As measured, C10H4Cl4N2O2 (C2/c) has a volume of 13.57 Å³/atom (173 K, diffraction). Calculations on C10H4Cl4N2O2 (C2/c) with LDA yield a cell volume per atom of 12 Å^3/atom.

With HSE06+D3, we obtain for CH4N2Se (P2_12_12) (at 2 GPa) a computed band-gap energy of 3.4 eV.

With r2SCAN+rVV10, we obtain for FeCu3 (I4/mmm) a magnetic moment of 0.8 μB per atom.

Calculations on dicobalt boride (I4/mcm) with PBEsol yield a near-Fermi-level density of states (DOS, window half-width ≈ 0.4 eV) of 1.054 states/eV per atom, a degree of spin polarisation around EF of -47.88 %, a G_VRH of 115.7 GPa, an isotropic Young's modulus in the Voigt–Reuss–Hill (VRH) scheme of 305.9 GPa, an elastic modulus C11 of 472.8 GPa and an elastic modulus C12 of 243.0 GPa.

Calculations on LiNbIrAl (P-42m) (-1.6% biaxial strain in the (100) plane) with r2SCAN+SOC yield a near-Fermi-level density of states (DOS, window half-width ≈ 0.4 eV) of 0.181 states/eV per atom.

With r²SCAN, we obtain for OsBi6O12 (R-3) a density of 9.456 g cm⁻³, a mean nearest-neighbour (NN) spacing of 2.095 Å, an a-axis lattice constant of 10.33 Å and a cell parameter along the c axis of 9.328 Å.

Calculations on Ba2Ag2ZnO2Te2 (I4/mmm) (on the lattice of Ba2Ag2ZnO2Se2) with M08-HX yield a computed direct band gap of 4.461 eV.

With r²SCAN, we obtain for NaLi3PtO4 (P1) (Cm order with 38% unlike pairs) a relative energy taking the Cm atomic ordering with 58% unlike-species pairs as zero of 63.02 meV atom⁻¹.